TaV3O8 (No. 38) (under uniaxial strain of -1% in the [010] direction) was studied in r2SCAN, where its density of states within about 0.4 eV of the Fermi energy equals 0.301 states/eV per atom, its spin polarisation near the Fermi level equals 99.90 % and its maximum spin magnetic moment on a single atom equals 1.690 Bohr magnetons.
Within SevenNet-0+D3(BJ) (machine-learned potential), ScCu3Al2O6 (No. 12) is found to have a lowest optical phonon frequency at Γ (imaginary shown as negative) of 57.51 cm^-1.
TiGe3O8 (Immm) (on the lattice of SiGe3O8) was studied in LDA, where its hole conductivity effective mass (directional harmonic mean) equals 1.339 mₑ.
Within LDA (VWN), B2 RuAl (Pm-3m) is found to have a density of states within about 0.2 eV of the Fermi energy of 0.803 states/eV per atom, an average vF of 5.522 10⁵ m/s, an unscreened plasma energy averaged over polarisation directions of 7.696 eV and a direction-averaged resistivity scaling figure of merit (ρ0λ) of 5.628 10⁻¹⁶ Ω m².
Within LDA, Cd2C (No. 225) is found to have a density of states within about 0.2 eV of the Fermi energy of 0.116 states/eV per atom, a GH of 42.50 GPa, a Hill Young's modulus EH of 113.2 GPa, an elastic tensor component C11 of 214.4 GPa, an elastic tensor component C12 of 60.84 GPa and an elastic tensor component C44 of 27.96 GPa.
AlIn3P4 (P-43m) was studied in RPBE (remark: doubtful: it includes the strain energy of another functional's geometry), where its E_form equals -0.34 eV per atom.
rutile SnO2 (P42/mnm) (-2.4% biaxial strain in the (110) plane) was studied in rigid-ion Morse (force field), where its lowest optical phonon frequency at Γ (imaginary shown as negative) equals 149.0 cm^-1.
Within LDA, PtPdSi2 (No. 31) ((010) in-plane biaxial strain of +1%) is found to have a density of states within about 0.2 eV of the Fermi energy of 0.255 states/eV per atom, an E_strain of 2.821 meV atom⁻¹ and an avg. in-plane stress (+ = tension) of 3.126 GPa.
CdHgSe2 (No. 160) was studied in revPBE+D3, where its E_form equals -0.40 eV per atom.
ruthenium dioxide (RuO2) (No. 141) was studied in PBE, where its volume equals 12.3 Å³ per atom. As measured, RuO2 (P42/mnm) has a volume of 10.46 Å³/atom (diffraction).
Within SCAN, Ba2ZrSnO6 (No. 123) is found to have a calculated bandgap of 3.01 eV. As measured, BaZr0.5Sn0.5O3 (alloy, Pm-3m) has a band gap of 4.2 eV (UV-vis diffuse reflectance at room temperature).
Within PBEsol, InAl3P4 (No. 156) ((11-20) in-plane biaxial strain of +3%) is found to have a hole conductivity effective mass (directional harmonic mean) of 0.320 mₑ.